Calculated properties

FeSi-type RuGe by PBE0 => a 4.826 Å; vs observed: a = 4.85 Å (cubic)
gray As (R-3m) by r2SCANh (remark: it relaxed far from the starting structure) => a 3.578 Å, lattice parameter c 15.309 Å; vs observed: a = 3.76, c = 10.548 Å (α (metallic, rhombohedral), 299 K)
Cs2Sb (No. 62) by PBE0 => a 16.490 Å, b 6.495 Å, lattice parameter c 11.162 Å; vs observed: a = 15.985, b = 6.319, c = 10.995 Å (diffraction, on the paper's own axes)
ruthenium by RPBE => a 2.735 Å, lattice parameter c 4.311 Å; vs observed: a = 2.706 Å (close-packed hexagonal, 298 K)
GdCOB (No. 8) by r2SCAN meta-GGA => a 8.076 Å, b 15.999 Å, lattice parameter c 3.553 Å, ∠(a, c) 101.31 degrees; vs observed: a = 8.105, b = 16.032, c = 3.56 Å (295 K, powder XRD, on the paper's own axes)
sodium indate (No. 166) by vdW-DF-cx => a 3.250 Å, lattice parameter c 16.452 Å; vs observed: a = 3.235 Å (rhombohedral delafossite, hexagonal setting)
bismuth thiophosphate (No. 73) by DFT (PBE) => a 11.351 Å, b 10.798 Å, lattice parameter c 19.923 Å; vs observed: a = 10.601, b = 11.112, c = 19.661 Å (diffraction, on the paper's own axes)
cubic spinel cadmium indate by HSE06+D3 => a 9.123 Å; vs observed: a = 9.167 Å (spinel)
Co2TiSi (Fm-3m) by rev-vdW-DF2 => a 5.720 Å; vs observed: a = 5.744 Å (powder XRD)
Y5Pb3 (No. 193) by HSE06 hybrid DFT => a 9.019 Å
CsAg5Te3 (No. 136) by revPBE => a 15.167 Å, lattice parameter c 4.740 Å; vs observed: a = 14.67, c = 4.6 Å
crocoite (lead chromate) by BEEF-vdW => a 6.998 Å, b 7.715 Å, lattice parameter c 8.901 Å, ∠(a, c) 126.72 degrees; vs observed: b = 7.438 Å (single crystal, single-crystal X-ray diffraction, on the paper's own axes)